Simulation summary

| compound | space group | case | method | remark | result | measured |
|---|---|---|---|---|---|---|
| BaCaAl4O8 | Imm2 | at 300 K | r²SCAN | - | a-axis lattice thermal conductivity 4.1 W/(m K); κL,b 4.4 W/(m K); lattice thermal conductivity along [001] 4.4 W/(m K) | - |
| BaLa2TiN4 | Cmcm | - | HSE06 | - | clamped-ion dielectric permittivity ε(∞) 6.68; refractive index 2.58; optical anisotropy Δn 0.092; optical reflectivity at photon energies below Eg 0.195; optical polarizability 22.9 Å³ per formula unit | - |
| CaS3O10 | P21/c | holes | r²SCAN with spin–orbit coupling | The holes are so heavy that they may hop rather than move in bands, which the calculation assumes | peak thermoelectric power factor per relaxation time at 300 K 3.3 ×10¹⁰ W/(m K² s); peak thermoelectric power factor per relaxation time at 600 K 3.1 ×10¹⁰ W/(m K² s); peak thermoelectric power factor per relaxation time at 900 K 3.0 ×10¹⁰ W/(m K² s) | - |
| CrSbS3 | Pnma | - | r²SCAN+rVV10 | - | computed minimum direct energy gap 1.47 eV; computed band-gap energy (incl. SOC) 1.03 eV | band gap = 0.9 eV (resistivity against temperature) |
| MgZn3(CO3)4 | R-3 | - | r²SCAN | - | √⟨u²⟩ per Cartesian component for Mg at 0 K 0.051 Å; √⟨u²⟩ per Cartesian component for Zn at 0 K 0.042 Å; √⟨u²⟩ per Cartesian component for C at 0 K 0.049 Å; √⟨u²⟩ per Cartesian component for O at 0 K 0.056 Å | - |
| Ba3TiS5 | I4/mcm | holes | HSE06 with spin–orbit coupling | - | Seebeck coefficient α for a doping density of 1e+18/cm³ at 600 K 595 μV/K; Seebeck coefficient α for a doping density of 1e+19/cm³ at 600 K 399 μV/K; Seebeck coefficient α for a doping density of 1e+20/cm³ at 600 K 221 μV/K; Seebeck coefficient α for a doping density of 1e+21/cm³ at 600 K 96 μV/K | - |
| K3Ho(PO4)2 | P21/m | - | r²SCAN | - | clamped-ion dielectric permittivity ε(∞) 2.70; lattice contribution to the permittivity ε_latt 6.25; refractive index 1.64; optical anisotropy Δn 0.042; optical reflectivity at photon energies below Eg 0.059; optical polarizability 16.6 Å³ per formula unit | - |
| ScAgSn | P-62m | electrons | HSE06 with spin–orbit coupling | - | Seebeck coefficient α for a doping density of 1e+18/cm³ at 600 K -15 μV/K; Seebeck coefficient α for a doping density of 1e+19/cm³ at 600 K -15 μV/K; Seebeck coefficient α for a doping density of 1e+20/cm³ at 600 K -16 μV/K; Seebeck coefficient α for a doping density of 1e+21/cm³ at 600 K -13 μV/K | - |